Formula, Space group, System, Functional, Remark, Result, measured
theta-Al2O3, "C2/m, monoclinic", "oxygen–aluminum divacancy, charge +2, spin 3/2, on the Al site with 4 O at a mean 1.77 Å and the O site with 3 Al at a mean 1.83 Å, about Cs symmetry, nucleus: O with 3 Al at 1.75 to 1.85 Å, 2.65 Å from the atom with the most spin, mean of 2 alike", PBEsol on HSE06 geometries, the ground state is unsure, ¹⁷O hyperfine coupling (Axx + Ayy + Azz)/3 -2.14 MHz; A_dip(¹⁷O) (A∥ = A_iso + 2A_dip) -3.12 MHz; oxygen-17 quadrupole coupling constant (QCC) 3.04 MHz; Voronoi spin population of the atom 0.058 electrons, -
N occupying the oxygen site in amorphous 1:4:1 In-Ga-Zn oxide, -, "on a threefold O site with Ga neighbors at 1.88, 1.89 and 2.00 Å in the pristine host, Fermi energy at the conduction band edge, with respect to ½N2 and ½O2", DFT-r2SCAN, "a learned potential made the glass; not checked against measurements, and a related check on crystals missed; a single hole may be bound too weakly; one site in one model; may include the glass's own relaxation", ΔEf (charge 0) 4.82 eV, -
GeMgNi, "Pnma, orthorhombic", -, DFT-r2SCAN, -, a-axis lattice constant 6.4509 Å; unit cell dimension b 4.0431 Å; c-axis length 6.8792 Å, "a = 6.474, b = 4.072, c = 6.943 Å (293 K, diffraction, on the paper's own axes)"
a-SiO2 slab with 4.1 surface OH per nm², -, "HfCl4 adsorbed on a full inhibitor layer of butyl(dimethylamino)dimethylsilane (bound by SiMe2(nBu)(NMe2) + H* → SiC6H15* + C2H7N; 2.1 per nm²), less one molecule per cell,, 1.45 nm² surface unit cell, gas-phase pressure of 10 Pa", transition-state theory on ωB97M-V//r²SCAN+rVV10, not checked against measurements; one patch of a glass that a learned potential made; the slab has a lower form; with estimated vibrations, "log10(equilibrium coverage) of the molecularly adsorbed species at 250 °C, as a fraction of sites and with reactions neglected -3.8", -
NTi, -, "F diffusing interstitially, path: the lowest for long-range travel", DFT-PBEsol, not checked against measurements, "diffusion barrier 1.16 eV; pressure derivative of the migration barrier, dE_m/dP 2.1 Å^3; dE_m/dε for in-plane biaxial strain, (001) plane (ε > 0 in tension, min. over orientations) -371 meV/%; rate of change of the diffusion barrier with equibiaxial tensile strain in the (001) plane, highest value over orientations 90 meV/%; smallest signed change in migration barrier per unit tensile strain over all orientations, uniaxial stress along [100] -155 meV/%; maximum strain derivative of the migration barrier over orientations, uniaxial stress along [100] (tensile strain positive) 229 meV/%", -
amorphous InGaZnO4 of low density (4.75 g/cm³), -, "O atom (neighbours Ga at 1.85 Å (which has 4 O), Zn at 1.94 Å (4 O), In at 2.17 Å (5 O), In at 2.31 Å (5 O)), defect-free, quenched sample 4, 1 eV broadening, energy scale calibrated to ZnO's measured peak", r²SCAN with a full core hole, not checked against measurements; a learned potential made the glass, O K-edge XAS peak cross-section (1st of 2 peaks) 1.04 Mb; O K-edge absorption cross section at the 2nd of 2 peaks 1.22 Mb, -
4H-CSi, -, "substitutional N impurity at the C site complexed with a substitutional F impurity at the C site, 4H polytype, charge +1, spin 1/2, on the hexagonal site of C and the quasi-cubic site of C, about C1 symmetry, nucleus: C with 4 Si at 1.88 to 1.91 Å, 4.87 Å from the atom with the most spin", DD-PBE0 on HSE06 geometries, this charge is never the stable one, A_iso(¹³C) 26.0 MHz; dipolar ¹³C hyperfine coupling constant T (A∥ = a_iso + 2T) 3.48 MHz; Voronoi spin population of the atom 0.033 electrons, -
tetragonal PbTiO3, P4mm, Zr on Ti's site, DD-RSH-CAM, -, "nearest-neighbour Zr–O distance, charge state 0 1.91 Å; off-center distance of the Zr dopant, charge state 0 0.00 Å", -
pristine Mo(110), -, "reaction MoO2Cl2 → MoO2Cl* + Cl* at a full inhibitor layer of 1,3-dimethylimidazol-2-ylidene (bound by IMe → C5H7N2* + ½ H2; 2.6 per nm²), less one molecule per cell,, slab cell with a surface area of 1.54 nm²", rev-vdW-DF2//r²SCAN+rVV10, not checked against measurements; its electronic state is in doubt, ΔEr for forming the adsorbed products from the non-interacting reactants -4.14 eV, -
bilayer of a-Al2O3 on top of a-InGa3Zn2O8, -, model's 10 O atoms bonded to four Al in the amorphous Al2O3 in a stack, PBEsol on HSE06 geometries, atoms' shifts narrowly missed their lab check; one small model of the interface; includes this model's interface dipole, "average initial-state binding-energy shift ΔEB of the O 1s level from its mean in the interior of the amorphous InGa3Zn2O8 -0.45 eV; minimum initial-state ΔBE(O 1s) vs. mean line in the a-InGa3Zn2O8 interior -1.02 eV; maximum initial-state O 1s XPS chemical shift, measured from the mean peak position inside the amorphous InGa3Zn2O8 0.26 eV", -
clean C54 TiSi2(001) surface, -, "C atom (bonded to 3 H and C) of intact adsorbed C2H6, surface coverage 0.64 nm⁻²", PBEsol ΔSCF on r²SCAN+rVV10 geometries, "not checked against measurements; the thin slab distorts; the surface is metastable, as it has a lower form", C 1s XPS chemical shift vs. C bonded to 3 H and C in C2H6 vapor with the adsorbate-free substrate's work function added -1.44 eV, -
a-In-Zn-O (cation ratio In:Zn = 1:1), -, "In atom (bonded to 5 O at 2.09 to 2.22 Å), pristine, quenched model 1", HSE06 on r²SCAN geometries, "such values missed their lab check, which had only other elements; a learned potential made the glass; the sign means little, as η is near 1", ¹¹⁵In nuclear quadrupole coupling constant (C_Q) -188 MHz, -